Calculated properties

| formula | symmetry | system | lab value | functional | remark | result |
|---|---|---|---|---|---|---|
| NbSi3C2Ge2 | P3m1 | - | - | LDA | - | density of states within about 0.4 eV of the Fermi energy 0.382 states/eV per atom |
| MgZnO2 | R3m | -1.2% biaxial strain in the (0001) plane | - | PBEsol | - | cell length a 3.196 Å; c 15.85 Å; ρ 4.325 g cm⁻³; avg. NN distance rNN 1.960 Å; minimum distance from Mg to its nearest neighbors 1.952 Å; maximum distance from Mg to its first-shell neighbors 1.971 Å |
| In3GaAs2Bi2 | P-4m2 | - | - | PBEsol+D3 | - | cell volume per atom 31.3 A^3/atom |
| Sr2HfSnO6 | P4/mcc | - | - | r2SCAN+rVV10 | doubtful: it includes the strain energy of another functional's geometry | ΔHf -3.22 eV per atom |
| HoCoCd2Ga3 | P-4m2 | +3% biaxial strain in the (001) plane | - | PBE | - | cell volume per atom 20.1 A^3/atom |
| ScIn4AlN6 | Cm | +1% uniaxial strain along [100] | - | PBE | - | calculated lowest direct bandgap 0.780 eV |
| hcp Ni | P63/mmc | - | Ni (Fm-3m): volume 10.94 Å³/atom (diffraction) | PBEsol | - | cell volume per atom 10.4 A^3/atom |
| AuCuIn2O4 | C2/m | -0.8% uniaxial strain along [100] | - | PBEsol | - | maximum distance from In to its first-shell neighbors 2.194 Å; average strain perpendicular to the loading direction 0.357 % |
| InVSe4 | P21/c | -0.5% uniaxial strain along [010] | - | MACE-MPA-0 (machine-learned potential) | - | cell volume per atom 22.3 A^3/atom |
| ordered Hf0.5Zr0.5Cl2F2 | P2 | - | - | PBE+D3(BJ) | doubtful | average electron effective mass 7.89 m_e |
| GeZnSSe | Amm2 | - | - | rev-vdW-DF2 | - | ΔHf -0.27 eV per atom |
| Y5GaN6 | P-6m2 | - | - | PBEsol | - | wavenumber of the lowest-lying optical phonon at the Brillouin zone centre (negative if imaginary) 17.70 cm-1 |
| Pd3TeSe5 | P3m1 | - | - | PBE+D3(BJ) | - | cell volume per atom 20.0 A^3/atom |
| Heusler FeCo2Ge | Fm-3m | at 10 GPa | FeCo2Ge (Fm-3m) at ambient pressure: a = 5.743 Å (powder X-ray diffraction) | PBE | - | cell length a 5.643 Å; ρ 9.105 g cm⁻³; avg. NN distance rNN 2.444 Å; minimum distance from Ge to its nearest neighbors 2.444 Å; maximum distance from Ge to its first-shell neighbors 2.444 Å; ΔV/V0 -4.734 % |
| LaTe2I2 | - | sheet | - | PBEsol | - | ionization energy 5.70 eV |
| B2NP | P3m1 | -0.5% uniaxial strain along [1-100] | - | MACE-MPA-0 (machine-learned potential) | - | cell volume per atom 9.0 A^3/atom |
| Sn2ZnO3 | P4/nmm | - | - | rev-vdW-DF2 | - | cell length a 3.906 Å; c 13.63 Å; ρ 5.603 g cm⁻³; avg. NN distance rNN 2.174 Å |
| ordered CsTa0.5Nb0.5O3 | P4/mmm | - | - | LDA | - | calculated lowest direct bandgap 1.313 eV |
| ScSb3Se2Te4 | - | sheet | - | HSE06 | doubtful | ionization energy 5.16 eV |
| ordered Sn0.25Si0.75 | R3m | - | - | PBE | - | cell volume per atom 24.0 A^3/atom |
| ordered Ge0.3Si0.7 | Cm | - | - | LDA | - | polycrystalline longitudinal sound velocity 7.097 km/s; vt (polycrystal) 4.232 km/s; Debye temperature from elastic constants 510.9 K |
| monoclinic hafnium(IV) oxide | P21/c | -4.5% biaxial strain in the (010) plane | - | PBE | - | mh* (harmonic average over directions) 1.023 m_e; average of the two in-plane principal stresses (tension taken as positive) -12.71 GPa |
| rocksalt silver monochloride | - | +1.6% biaxial strain in the (111) plane | unstrained AgCl (Fm-3m): smallest direct gap 5.15 eV | PBEsol | - | calculated lowest direct bandgap 2.977 eV |
| In2TeSe | P-6m2 | +4.5% biaxial strain in the (0001) plane | - | r2SCAN+D3(BJ) | - | εzz (z normal to the (0001) plane) -3.419 % |
| Ni2CuSn | F-43m | at 4.5 GPa | - | PBEsol | - | density of states within about 0.2 eV of the Fermi energy 0.529 states/eV per atom; mean Fermi velocity ⟨vF⟩ 6.407 10⁵ m/s |
| ordered In0.5Ga0.5Se0.5Te0.5 | Amm2 | - | - | PW91 | - | density of states within about 0.4 eV of the Fermi energy 0.066 states/eV per atom |
| In3NPAs | P3m1 | - | - | HSE06 | - | calculated Eg 0.00 eV |
| Sr3PBi | P-6m2 | - | - | HSE06@PBE | - | calculated lowest direct bandgap 0.541 eV |
| SrSn2As2 | R-3m | -1.6% biaxial strain in the (0001) plane | - | PBEsol | - | calculated Eg 0.00 eV |
| ordered Ga0.5Al0.5N | P3m1 | P3m1 order with 33% unlike pairs | - | mBJ | - | calculated Eg 3.81 eV |
| alpha-MoB2 | P6/mmm | - | density 7.8 g/cm³ (hexagonal), a = 3.039, c = 3.055 Å (diffraction) | PBEsol | - | ρ 7.534 g cm⁻³; avg. NN distance rNN 1.961 Å; cell length a 3.022 Å; c 3.276 Å; mean distance between the molybdenum site and the 12 closest atoms 2.393 Å |
| EuCo6Ge6 | Cmcm | - | - | PBE+U | - | magnetic moment per atom 0.53 μ_B/atom |